Calculated properties

DFT-r2SCAN predicts that Al₂Cu₃Ag [#156] has a density of states within about 0.2 eV of the Fermi level of 0.287 states/eV per atom.
MACE-MPA-0 (machine-learned potential) gives a Hf dopant on a Zr site (Hf_Zr) (site 3 of 3) in WTaZr₃C₅ [#160] (site fraction 1/12) (remark: doubtful: the result may have an error that comes from the set-up or the analysis) a substitution energy of -0.31 eV.
DFT-PBEsol gives the NiPdTe(010) surface [#62] (film 7.5 angstroms in thickness) a work function of 4.73 eV.
DFT-r2SCAN gives In₂PSb [#46] a lattice constant a of 8.806 Å, a lattice constant b of 8.829 Å, a lattice constant c of 12.47 Å, a density of 5.240 g/cm³, a mean distance to the nearest neighbour of 2.638 Å and a shortest distance between two atoms of 2.559 Å.
DFT-r2SCAN gives a two-dimensional crystal of InSbSSe₂ a lattice constant a of 3.968 Å and a height between the outermost atoms of 6.374 Å.
MACE-MPA-0 (machine-learned potential) gives a neutral Al-on-Ti antisite (Al_Ti) (6-fold site) in Al₃Ti₃Si₂C₄ [#164] (48-site supercell, all Δμ = 0 relative to the elemental phases) a defect formation energy of 2.21 eV.
r2SCAN-L gives the NiPtSb₄(110) surface [#10] (film 9.5 angstroms in thickness) a work function of 4.62 eV.
PET-OMAD-S (machine-learned potential) gives CdHgS2 [Cmmm] an energy of mixing from HgS and CdS in the P42/mnm structure of 5.072 meV/atom.
DFT-HSE06 gives the (001) surface of WPd4 [I4/m] (9.6 Å film) (remark: doubtful: it includes the strain energy of another functional's geometry) a surface energy of 2.16 J/m².
DFT-HSE06 predicts that the NiNb(110) surface [#123] (film 13.4 angstroms in thickness) has a density of states within about 0.2 eV of the Fermi level of 0.713 states/eV per atom.
DFT-HSE06 gives the (010) surface of PdNi3 [C2/m] (7.7 Å film) a calculated band gap of 0.00 eV.
DFT (LDA) predicts that TaCo2Al [Fm-3m] has a density of states within about 0.4 eV of the Fermi level of 0.799 states/eV per atom, a spin polarisation near the Fermi level of -6.07 % and a largest spin moment on one atom of 0.662 μB. Experimentally, TaCo2Al (Fm-3m) has an ordered moment of 0.75 μB (for Co).
DFT-r2SCAN predicts that a Ni dopant on a Pd site (Ni_Pd) in PdLa₂As₂ [#194] (site fraction 1/6) has a substitution energy of 0.72 eV.
rev-vdW-DF2 predicts that V₃TaSe₁₀ [#6] has an energy of formation of -0.33 eV per atom.
PET-OMAD-S (machine-learned potential) predicts that RuZr₅ [#123] has an elastic constant C44 of 46.16 GPa, a Poisson's ratio (Hill average) of 0.339, a longitudinal speed of sound in a polycrystal of 4.401 km/s, a transverse speed of sound in a polycrystal of 2.175 km/s and an elastic Debye temperature of 266.3 K.
DFT-r2SCAN predicts that a P dopant on an O site (P_O) (site 4 of 8) in TiHf₃O₈ [#6] (site fraction 1/32) (remark: doubtful) has a calculated widest gap near the Fermi level of 1.042 eV.